Calculated properties

r2SCAN gives rhombohedral Hf2GeWN6 in #146 a calculated smallest direct gap of 2.37 eV.

r²SCAN+D4, averaged at 300 K predicts that rhombohedral Bi2TeS2 in #160 has an average effective mass of holes of 0.807 m_e.

r²SCAN+rVV10 predicts that tetragonal KInTe2 in #140 (remark: without LO-TO splitting) has a highest Γ-point phonon frequency of 190 1/cm.

r²SCAN, for the best-conducting or the mean polarisation predicts that hexagonal Mg3Pd in #194 has an energy of the first plasmon for the polarisation of highest conductivity or averaged over polarisations of 12.32 eV.

r2SCAN gives orthorhombic DyTi2O5 in #55 (remark: 4f moments left out) a net magnetization of 0.00 μ_B/atom.

r2SCAN predicts that cubic palladium phosphide sulfide (PdPS) in #198 has a cell volume per atom of 16.7 Å3/atom.

r²SCAN+rVV10 gives CsTlBi2S4 in R-3m a net magnetization of 0.00 μ_B/atom.

When ZnGeN2 (Pna21) is measured, the band gap is 3.2 eV (powder, diffuse reflectance at room temperature). HSE06 predicts that chalcopyrite zinc germanium nitride has a calculated band gap of 3.00 eV.

r²SCAN, harmonic gives rhombohedral NaCa3SbO6 in #167 (element: Sb) a one-dimensional root-mean-square displacement of antimony at 298 K from r2SCAN of 0.056 Å.

r2SCAN predicts that cubic LiMgPdSn in #216 has a formation energy of -0.60 eV per atom.

r2SCAN predicts that orthorhombic KCuThTe3 in #63 has a clamped-ion dielectric permittivity ε(∞) of 6.86, a lowest optical phonon frequency ω_opt(Γ) of 28 1/cm and an ω_max(Γ) with LO–TO splitting of 173 1/cm.

r2SCAN gives tetragonal CuInSi2As4 in #121 a calculated density of 4.97 g/cm^3, a cohesive energy (E_coh) of 3.51 eV per atom and a DOS at EF of 0.019 per eV per atom.